formula	symmetry	lab value	method	result
BaMnTeO6	P312	-	Boltzmann equation in the hybrid HSE06	relative coherence contribution to the lattice thermal conductivity at room temperature (BTE, HSE06) 1.66 %; mean relative phonon linewidth at room temperature (HSE06) 0.8 %
KNa2AuO2	Pnnm	volume = 18.71 Å³/atom (diffraction)	DFT (r2SCAN)	cell volume per atom 18 Å3/atom